Computed values

Rh (metallic rhodium) in No. 229; r2SCAN; volumetric mass density 11.96 g/cm3; average nearest-neighbour interatomic distance 2.648 Å; lattice parameter a 3.058 Å; minimum nearest-neighbour distance for Rh 2.648 Å; vs expt.: Rh (Fm-3m): density = 12500 kg/m³ (293 K)
MgZnCd5Te7 in Cm; vdW-DF2; harmonic average of the effective mass of holes over crystal directions 0.133 mₑ
Mg2Cd4S3Se3 in No. 8; PBEsol; ΔE_f -0.8 eV atom⁻¹
LiCuIn2Te4 in No. 82; r2SCAN; volume per atom 32 Å^3/atom
In2AlN3 in No. 156, uniaxial strain ε = -1.5% along [0001]; AM05; calculated bandgap energy 0.5 eV
Sc3NiCu2 in No. 65; r2SCAN; lattice parameter a 4.542 Å; cell parameter along the b axis 13.57 Å; lattice constant c 3.208 Å; volumetric mass density 5.384 g/cm3; average nearest-neighbour interatomic distance 2.748 Å; shortest Cu–neighbor distance in the first coordination shell 2.771 Å
WC-type ZrS in P-6m2; HISS; volume per atom 18 Å^3/atom; vs expt.: ZrS (P4/nmm): volume = 19.88 Å³/atom (diffraction)
NbVPt8 in No. 65, in the NbVAu8 lattice; HSE06; calculated bandgap energy 0.0 eV
Hf2Ti4CN5 in P3m1; HISS+SOC; electronic DOS in a window of about ±0.4 eV centered on the Fermi energy 0.281 states/eV per atom
ordered Ta0.5Nb0.5Pd in No. 123; PBEsol; ΔE_f -0.3 eV atom⁻¹
Al4AsSb3 in P3m1; LAK (remark: doubtful: it includes the strain energy of another functional's geometry); ΔE_f -0.3 eV atom⁻¹
ordered Sn0.5Ge0.5 in No. 166, biaxially strained by -2% in the (0001) plane; HSE06; calculated bandgap energy 0.0 eV